DFT results

[DFT (LDA)] ordered Zr₀.₅Ti₀.₅Si₀.₇₅Ge₀.₂₅ (space group Pm, No. 6), +1.2% (100) biaxial strain: mean atomic volume = 16.1 Å3/atom
[SevenNet-0 (machine-learned potential)] Co₃PtNi₄Si₄ (cobalt platinum nickel silicide) (space group Pm, No. 6) (remark: without LO-TO splitting): top zone-centre optical mode = 374 1/cm
[DFT-PBE] HfNi5 (space group F-43m), at 10 GPa: mean atomic volume = 11.8 Å3/atom
[PET-MAD-S 1.6 (machine-learned potential)] CuInSn₂P₄ (copper indium tin phosphide) (space group I-4, No. 82): wavenumber of the lowest-lying optical phonon at the Brillouin zone centre (negative if imaginary) = 80.89 1/cm
[DFT-PBEsol] La₃Ti₂AlO₉ (lanthanum titanium aluminum oxide) (space group P4/mmm, No. 123): E_f = -3.32 eV atom⁻¹
[DFT-PBEsol] Ga₄Br₇ (gallium bromide) (space group R-3m, No. 166), +1.5% (0001) biaxial strain, out-of-plane dimension fixed: directionally averaged hole effective mass (harmonic mean) = 2.124 mₑ, total energy per atom referenced to zero strain = 1.325 meV per atom, mean in-plane normal stress in the tension-positive convention = 0.475 GPa
[PBE0@PBE] Ca₂BeF₆ (calcium beryllium fluoride) (space group Immm, No. 71): calculated E_gap = 8.95 eV
[DFT-PBEsol] Cd2Sn4S3Se3 (space group P2/m), +3% biaxial strain in the (100) plane, other dimensions held (remark: doubtful: the gap is so narrow that the bands may be crossed or inverted): calculated minimum direct energy gap = 0.119 eV
[r2SCAN+rVV10] GaAlNP (space group P3m1), -3% biaxial strain in the (10-10) plane: total energy per atom referenced to zero strain = 21.45 meV per atom, mean in-plane normal stress in the tension-positive convention = -7.710 GPa
[GW (G0W0@PBE)] SnSiC2 (space group P-4m2): calculated minimum direct energy gap = 2.595 eV
[PET-OMAD-S (machine-learned potential)] tetragonal GeS2 (space group I-42d), -1% biaxial strain in the (110) plane: mean atomic volume = 23.2 Å3/atom [lab value: unstrained GeS2 (I-42d): volume 22.88 Å³/atom (diffraction)]
[DFT-r2SCAN] In₂GaP₃ (indium gallium phosphide) (space group Imm2, No. 44), -2.4% axial strain along [001] at fixed cross-section (remark: without LO-TO splitting): top zone-centre optical mode = 377 1/cm